DFT-PBEsol run on ScGaAl2N4 (P3m1), uniaxially strained by -1% along [0001] finished: cell volume per atom = 11.5 Å³ per atom
DFT-r2SCAN run on TiGeO4 (Cmmm), at 15 GPa (remark: without LO-TO splitting) finished: maximum zone-center phonon frequency (no LO-TO splitting) = 896 cm-1
DFT (LDA) run on Sr3PBr3 (Pm-3m) finished: lowest q = 0 optical phonon frequency ν_opt (minus sign if imaginary) = -30.09 cm-1
r2SCAN+D3(BJ) run on ordered GeS0.5Se1.5 (Cm), under biaxial strain of -2.4% in the (001) plane finished: ΔE vs. the undeformed cell = 7.040 meV atom⁻¹, mean biaxial stress (tension positive) = -1.714 GPa
DFT-PBEsol run on TiVGe (P-62m) finished: lowest q = 0 optical phonon frequency ν_opt (minus sign if imaginary) = 122.9 cm-1
DFT-HSE06 run on Li2MgSnSe4 (P2/m) finished: cell volume per atom = 20.8 Å³ per atom
HISS run on Sb2SnSe5 (P1), under biaxial strain of -2.4% in the (001) plane finished: computed min. direct gap = 2.486 eV
DFT-HSE06 run on Ba2N2Cl (C2/c) finished: enthalpy of formation = -1.24 eV atom⁻¹
DFT-r2SCAN run on Ga6NP4As (P3m1) finished: lowest q = 0 optical phonon frequency ν_opt (minus sign if imaginary) = 48.86 cm-1
DFT-r2SCAN run on RbK2LaBr6 (R3), +1% biaxial strain in (0001), no Poisson relaxation finished: lowest q = 0 optical phonon frequency ν_opt (minus sign if imaginary) = 36.88 cm-1, average ε_∞ = 2.520, n_∞ (orientational average) = 1.587, birefringence (n_e − n_o) = -0.004
DFT-HSE06 run on AuGaTe2 (I-42d) finished: enthalpy of formation = -0.33 eV atom⁻¹
SevenNet-0 (machine-learned potential) run on AlB2-type scandium diboride (P6/mmm), uniaxial [0001] strain of +3%, laterally clamped finished: ΔE vs. the undeformed cell = 6.090 meV atom⁻¹, uniaxial tensile stress (negative in compression) = 6.467 GPa
DFT-HSE06 run on GdGa3O6 (R3) finished: cell volume per atom = 10.7 Å³ per atom
DFT-r2SCAN run on CsRbAu2Cl2F4 (Cm) finished: density ρ = 4.915 g/cm³, mean NN distance = 2.252 Å, length of lattice vector a = 9.852 Å, unit cell dimension b = 6.388 Å, lattice parameter c = 8.858 Å, conventional unit cell angle β = 113.0 degrees
OFR2 run on Ba2Cd2Au4ZnCu (C222), in the Ba2Cd2Au4ZnAg lattice (remark: doubtful) finished: electronic DOS in a window of about ±0.2 eV centered on the Fermi energy = 0.373 states/eV per atom
DFT-PBEsol run on CsPdCl3 (C2/m), in the CsPdBr3 lattice (remark: without LO-TO splitting) finished: maximum zone-center phonon frequency (no LO-TO splitting) = 342 cm-1
DFT-PBEsol run on BaVNiAs2 (I-4m2) finished: cell volume per atom = 20.2 Å³ per atom
DFT-r2SCAN run on La6AsP3Se2 (C2), under biaxial strain of +1.6% in the (100) plane finished: cell volume per atom = 28.9 Å³ per atom
DFT-PBEsol run on Ca6SnS8 (Fm-3m) finished: c44 = 28.15 GPa, ν_H = 0.234, longitudinal acoustic velocity (polycrystalline average) = 5.843 km s⁻¹, transverse acoustic velocity v_T in polycrystalline form = 3.443 km s⁻¹, elastic-constant Debye temperature T_D = 396.2 K
PBEsol+SOC run on KAg3HfSe4 (P-43m) finished: cell volume per atom = 28.8 Å³ per atom
DFT (LDA) run on SrPtWO6 (P312) finished: orientationally averaged effective hole mass (harmonic average) = 1.509 m₀, VRH shear modulus G = 40.11 GPa, Hill-averaged Young's modulus = 107.3 GPa, c11 = 208.8 GPa, c12 = 123.7 GPa
DFT-HSE06 run on ordered BeTe0.75Se0.25 (Amm2), under biaxial strain of +3% in the (010) plane finished: largest Be–ligand distance in the first coordination shell = 2.524 Å, perpendicular strain ε_⊥ along the (010) normal = -2.530 %
PET-OMAD-S (machine-learned potential) run on TaNb2AsSb2 (Imm2) (remark: without LO-TO splitting) finished: maximum zone-center phonon frequency (no LO-TO splitting) = 261 cm-1
rSCAN run on C40 tantalum disilicide finished: cell volume per atom = 14.4 Å³ per atom; vs measured: volume = 14.47 Å³/atom (diffraction)